In the lab, YZn (Pm-3m) shows a C11 of 99.7 GPa (single crystal, single-crystal measurement) and a C12 of 46.5 GPa (single crystal, single-crystal measurement). At the PBEsol level, B2 YZn shows a density of states within about 0.2 eV of the Fermi level of 1.141 states/eV per atom, a mean Fermi velocity of 2.911 10⁵ m/s, a shear modulus (Hill average) of 34.44 GPa, a Young's modulus (Hill average) of 87.96 GPa, an elastic constant C11 of 94.89 GPa and an elastic constant C12 of 51.21 GPa.
At the PBEsol level, AgRhRu2 in P3m1 shows a density of states within about 0.2 eV of the Fermi level of 1.080 states/eV per atom and a mean Fermi velocity of 3.615 10⁵ m/s.